Formula, Symmetry, System, Theory, Remark, Result, experiment
Ba2CdSeO6, Fm-3m, -, vdW-DF3-opt2, -, incompressibility 121 GPa, -
NaAlSe2, I-42d, +0.8% uniaxial strain along [110], PBEsol, -, "harmonic mean of the directional hole effective masses 0.550 m₀; strain-induced change in total energy 0.006 meV atom⁻¹; uniaxial stress (+ tensile, − compressive) 0.011 GPa", -
NbCr3C4, Fmm2, -, HSE06, -, electronic density of states near the Fermi level (within about 0.2 eV) 0.220 states/eV per atom, -
Mg4MnSe4Te, I-4, -, r²SCANh, -, largest on-site spin moment 4.490 μ_B, -
YFe2, Fd-3m, -, PBEsol, -, electronic density of states near the Fermi level (within about 0.2 eV) 0.954 states/eV per atom; spin polarisation near the Fermi level 0.66 %; largest on-site spin moment 1.696 μ_B, "ordered moment 1.77 μB (cubic, for Fe, from net magnetization and neutron Y moment)"
SrTa2As2O11, Cm, same cell size and shape as SrTa2V2O11, PBEsol, -, calculated smallest direct gap 2.635 eV, -
ordered Zr1.5Ti0.5HfGe2, Amm2, -, PET-MAD-S 1.6 (machine-learned potential), -, lowest ω_opt(Γ) (< 0 if imaginary) 84.37 cm-1, -
HfCdMg2, P4/mmm, same cell size and shape as TiCdMg2, PBEsol, -, electronic density of states near the Fermi level (within about 0.2 eV) 0.665 states/eV per atom; Fermi-surface average of vF 4.451 10⁵ m/s; G_Hill 32.43 GPa; Young's modulus (Voigt–Reuss–Hill average) 87.00 GPa; elastic tensor component C11 109.8 GPa; elastic tensor component C12 101.6 GPa, -
Lu2CN2O2, P-3m1, -, PBEsol, without LO-TO splitting, maximum zone-center phonon frequency (no LO-TO splitting) 2118 cm-1, -
carbon diselenide, P42/mnm, -, rVV10, doubtful, average electron effective mass 0.80 m₀, -
MgPb3S4, R-3m, -, r2SCAN, -, calculated smallest direct gap 1.040 eV, -
ordered Pb3Si0.5Ge0.5O, P4/mmm, -, r2SCAN, doubtful, electronic density of states near the Fermi level (within about 0.2 eV) 0.173 states/eV per atom, -
CaTiN2O8, P-3, -, MACE-MPA-0 (machine-learned potential), -, formation energy per atom -1.3 eV per atom, -
TiMoPt4Ag2, P-4m2, -, PBEsol, -, electronic density of states near the Fermi level (within about 0.2 eV) 0.940 states/eV per atom; spin polarisation near the Fermi level 33.30 %; largest on-site spin moment 1.783 μ_B, -
lead sulfide, P63mc, (0001) plane strained biaxially by +2%, r²SCAN+rVV10, -, harmonic mean of the directional hole effective masses 0.484 m₀; strain-induced change in total energy 3.813 meV atom⁻¹; mean in-plane stress (negative in compression) 1.046 GPa, unstrained PbS (Fm-3m): hole mass 0.1 m_e (approximate)
Mo5Al3, I4/mcm, P = 4 GPa, r2SCAN, -, electronic density of states near the Fermi level (within about 0.4 eV) 0.564 states/eV per atom, -
Li5PSe, P4/mmm, -, LDA, -, harmonic mean of the directional hole effective masses 0.440 m₀; G_Hill 37.09 GPa; Young's modulus (Voigt–Reuss–Hill average) 86.73 GPa; elastic tensor component C11 107.4 GPa; elastic tensor component C12 -2.84 GPa, -
cobalt distannide, I4/mcm, -1.5% uniaxial strain parallel to [001], vdW-DF3-opt2, -, electronic density of states near the Fermi level (within about 0.2 eV) 0.482 states/eV per atom, -
BaYMn2O6, P4/mmm, -, PBEsol, -, electronic density of states near the Fermi level (within about 0.2 eV) 0.150 states/eV per atom; spin polarisation near the Fermi level 51.69 %; largest on-site spin moment 3.108 μ_B; G_Hill 101.9 GPa; Young's modulus (Voigt–Reuss–Hill average) 257.2 GPa; elastic tensor component C11 305.9 GPa, -
ordered Hf0.75Ti0.25O2, R-3m, P = 4 GPa, r2SCAN, -, average electron effective mass 2.68 m₀, -
scheelite-type CaMoO4, I41/a, -, PET-MAD-S 1.6 (machine-learned potential), -, volume 13 Å³/atom, "volume 12.99 Å³/atom (298 K, diffraction)"
ScTi4Ga5, P4/mmm, -, PET-OMat-S (machine-learned potential), -, formation energy per atom -0.5 eV per atom, -
Ti2Cu3, I4/mmm, (001) plane strained biaxially by -1%, PBEsol, -, lattice constant a 3.060 Å; c-axis lattice parameter 14.20 Å; theoretical density 7.154 g/cm³; mean nearest-neighbour distance 2.563 Å; shortest bond length from Cu to its first coordination sphere 2.499 Å; maximum first-shell bond length around copper 3.060 Å, "unstrained Ti2Cu3 (I4/mmm): a = 3.13, c = 13.95 Å"
CsCl-type VRu, -, P = 8 GPa, r2SCAN, -, lattice constant a 2.959 Å; theoretical density 9.746 g/cm³; mean nearest-neighbour distance 2.562 Å; shortest bond length from V to its first coordination sphere 2.562 Å; maximum first-shell bond length around vanadium 2.562 Å; volumetric strain -2.743 %, VRu (Pm-3m) at ambient pressure: a = 3 Å (diffraction)